Task: estimate the r²SCAN result for HfTiW [Imma].
Answer: reflectance (450 nm) 62 %, reflectance (550 nm) 55 %, reflectance (633 nm) 53 % and reflectance (650 nm) 53 %

Task: estimate the HSE06 result for orthorhombic Sm₂O₂(CO₃) [Cmcm] (remark: 4f levels left out).
Answer: computed band gap 5.71 eV

Task: estimate the r²SCAN result for LaTa(PO4)2(SO4) [Cc].
Answer: electrons per atom (filled shells, La 5d) 1.1, band centre from the valence band top (filled shells, La 5d) -3.77 eV, electrons per atom (filled shells, La 4f) 0.2, band centre from the valence band top (filled shells, La 4f) -2.40 eV, electrons per atom (filled shells, Ta 5d) 2.4 and band centre from the valence band top (filled shells, Ta 5d) -5.08 eV

Task: estimate the r²SCAN result for Co2ZnAl3 [P4/mmm].
Answer: interband ε2 (3 eV) 14 and interband ε2 (5 eV) 12

Task: estimate the HSE06 result for orthorhombic PtSiP [Pbca].
Answer: computed least direct gap 0.53 eV, computed band gap with spin-orbit coupling 0.56 eV and computed least direct gap with spin-orbit coupling 0.56 eV

Q: What does r²SCAN give for orthorhombic Sc₄CBiSb [Cmcm]?
A: The elastic constant (C44) is 26.8 GPa, the elastic constant (C55) is 70.1 GPa and the elastic constant (C66) is 26.7 GPa.

Q: What does r²SCAN give for tetragonal MnCo₂GaC [P4/mmm]?
A: The states at the Fermi level is 0.41 per eV per atom.

Task: estimate the r²SCAN result for rhombohedral Ta₂NbBe₉ [R3̄m].
Answer: permittivity at 633 nm (ε1) -0.23 and permittivity at 633 nm (ε2) 20

Task: estimate the r²SCAN result for LiHoPtSn [F-43m].
Answer: nearest neighbours (Ho–Pt) 2.89 Å, nearest neighbours (Li–Ho) 2.89 Å and nearest neighbours (Li–Sn) 2.89 Å

Q: What does r2SCAN+rVV10 give for monoclinic C₁₁H₁₀N₂O₂ [P2₁]?
A: The electrons per atom (filled shells, C 2p) is 2.7, the band centre from the valence band top (filled shells, C 2p) is -4.59 eV, the electrons per atom (filled shells, H 1s) is 0.7, the band centre from the valence band top (filled shells, H 1s) is -5.51 eV, the electrons per atom (filled shells, O 2p) is 4.7 and the band centre from the valence band top (filled shells, O 2p) is -2.96 eV.

Task: estimate the r²SCAN result for orthorhombic V₄Rh₃Ir [Pmc2₁].
Answer: nearest neighbours (V–V) 2.35 Å, nearest neighbours (V–Ir) 2.62 Å and nearest neighbours (V–Rh) 2.62 Å

Task: estimate the r²SCAN result for monoclinic Zr₆Rh₂N [C2/m].
Answer: formation energy -0.85 eV/atom

Q: What does r2SCAN+U give for cubic NaTl₂CrF₆ [Fm3̄m]?
A: The sizes of spin moments (with spin-orbit coupling, Cr) is 2.41 μB and the net spin moment (with spin-orbit coupling) is 3.00 μB per formula unit.

Task: estimate the r²SCAN result for KBe2InF8 [C2/m].
Answer: field gradient Vzz (K) -2.34 ×10²¹ V/m², field gradient's asymmetry (K) 0.01, quadrupole coupling size (K) 3.42 MHz, highest NQR line (K) 1.71 MHz, field gradient Vzz (Be) -0.45 ×10²¹ V/m² and field gradient's asymmetry (Be) 0.15

Task: estimate the r²SCAN result for tetragonal Zr₂TiAuC [P4/mmm].
Answer: field gradient Vzz (Zr) -20.4 ×10²¹ V/m², field gradient's asymmetry (Zr) 0.02, quadrupole coupling size (Zr) 86.9 MHz, highest NQR line (Zr) 26.1 MHz, field gradient Vzz (Ti) -14.1 ×10²¹ V/m² and field gradient's asymmetry (Ti) 0.00

Task: estimate the r2SCAN shifted to the HSE06 gap result for orthorhombic LiAc₄RhO₈ [Cmmm].
Answer: refractive index at 589 nm (along a) 2.26, refractive index at 589 nm (along b) 2.09 and refractive index at 589 nm (along c) 2.32

Task: estimate the r²SCAN result for tetragonal La₂ZrIr₄Ga₃ [P4̄m2].
Answer: resistivity times mean free path along worst axis 36.6 ×10⁻¹⁶ Ω m²

Q: What does r²SCAN give for tetragonal Ca₆InGa [I4/mmm]?
A: The permittivity at 633 nm (ε1) is -9.0 and the permittivity at 633 nm (ε2) is 5.2.

Task: estimate the r²SCAN result for orthorhombic TaFeAs [Pnma].
Answer: plasma frequency 1.52 eV, rms Fermi velocity 1.50 ×10⁵ m/s, resistivity times mean free path 34.4 ×10⁻¹⁶ Ω m², lowest plasma frequency 1.41 eV, highest plasma frequency 1.66 eV and resistivity times mean free path along best axis 30.1 ×10⁻¹⁶ Ω m²

Task: estimate the r²SCAN result for monoclinic Hf₂Pd₃Zn₂ [C2/m].
Answer: bulk modulus 132 GPa

Q: What does r2SCAN+rVV10 give for K2PbHfTe4 [P2/m]?
A: The nearest neighbours (Hf–Te) is 2.89 Å, the nearest neighbours (Pb–Te) is 3.18 Å and the nearest neighbours (K–Te) is 3.38 Å.

Task: estimate the r2SCAN+U result for Sr2FeWO6 [P21/c].
Answer: bulk over shear modulus 2.73, longitudinal sound speed 5.64 km/s, transverse sound speed 2.80 km/s, mean sound speed 3.14 km/s, Debye temperature 401 K and minimum lattice thermal conductivity 1.1 W/(m K)

Task: estimate the r2SCAN+rVV10 result for rhombohedral C₁₂H₂₅Cl₃CuN₄ [R3].
Answer: volume 8.5 Å³/atom
When it is measured, the volume is 8.82 Å³/atom (293 K, diffraction).

Q: What does r²SCAN give for orthorhombic Cs(HF)(H₂PO₄) [Pbca]?
A: The electrons per atom (filled shells, Cs 5p) is 6.0, the band centre from the valence band top (filled shells, Cs 5p) is -5.27 eV, the electrons per atom (filled shells, H 1s) is 0.3, the band centre from the valence band top (filled shells, H 1s) is -6.92 eV, the electrons per atom (filled shells, P 3p) is 1.1 and the band centre from the valence band top (filled shells, P 3p) is -4.87 eV.

Task: estimate the r²SCAN result for hexagonal MgFe₆Sn₆ [P6/mmm].
Answer: plasma frequency 1.90 eV, rms Fermi velocity 3.38 ×10⁵ m/s, resistivity times mean free path 50.8 ×10⁻¹⁶ Ω m², lowest plasma frequency 1.69 eV, highest plasma frequency 1.99 eV and resistivity times mean free path along best axis 42.6 ×10⁻¹⁶ Ω m²

Task: estimate the r²SCAN result for orthorhombic Ti₄AlN₂ [Cmcm].
Answer: colour CIELAB (L*) 77, colour CIELAB (a*) -1, colour CIELAB (b*) 1 and colour CIELAB (C*) 1

Task: estimate the r²SCAN result for CaIr2GaAs [P4/nmm].
Answer: field gradient Vzz (Ca) 1.16 ×10²¹ V/m², field gradient's asymmetry (Ca) 0.00, quadrupole coupling size (Ca) 1.14 MHz, highest NQR line (Ca) 0.245 MHz, field gradient Vzz (Ga) -3.14 ×10²¹ V/m² and field gradient's asymmetry (Ga) 0.00

Q: What does r²SCAN give for orthorhombic Ca₃Pt₄Ge₄ [Immm]?
A: The absorption of a small sphere in water (400 to 700 nm) is 25 μm²/μm³ and the absorption of a small sphere in water (700 to 1350 nm) is 9.1 μm²/μm³.

Task: estimate the r²SCAN result for rhombohedral TiMo₇ [R3̄m].
Answer: absorption of a small sphere in water (400 to 700 nm) 9.9 μm²/μm³ and absorption of a small sphere in water (700 to 1350 nm) 3.7 μm²/μm³

Task: estimate the r²SCAN result for orthorhombic LaY₃V₄O₁₆ [C222].
Answer: bulk modulus 132 GPa

Task: estimate the r²SCAN result for Ta6CN2 [P-31m].
Answer: electrons per atom (filled shells, Ta 5d) 3.7, band centre from the Fermi level (filled shells, Ta 5d) -3.07 eV, electrons per atom (filled shells, C 2p) 3.3, band centre from the Fermi level (filled shells, C 2p) -4.92 eV, electrons per atom (filled shells, N 2p) 4.1 and band centre from the Fermi level (filled shells, N 2p) -6.72 eV

Q: What does r2SCAN+rVV10 give for monoclinic KSnAsTe₃ [P2₁/m]?
A: The computed band gap is 0.37 eV.